First-principles data

Crystal	Space group	Case	experiment	Method	Result
tetragonal Al₂PSb	P4̄m2	substitutional Si on the Al site, 1 in 16	-	PBEsol	cell length a 4.103 Å; lattice constant c 5.778 Å; mean dopant–neighbour distance over the 4 closest atoms 2.454 Å; relative change in volume per atom -0.725 %
Sn2F3I	Cmcm	-	a = 4.371, b = 13.502, c = 9.34 Å (diffraction, on the paper's own axes)	PBEsol	cell length a 4.268 Å; b lattice parameter 13.53 Å; lattice constant c 9.052 Å; mass per unit volume 5.352 g cm⁻³; average nearest-neighbor distance 2.402 Å; smallest interatomic separation 2.144 Å
indium(III) nitride	-	slab model of the (112̄0) surface, about 7 Å thick	-	PBEsol	cell length a 5.716 Å; b lattice parameter 6.129 Å; average nearest-neighbor distance 2.099 Å; height difference Δz between the highest and lowest atoms 5.406 Å
trigonal zirconium ruthenium phosphide	P31m	-	-	PBE	cell length a 6.472 Å; lattice constant c 3.812 Å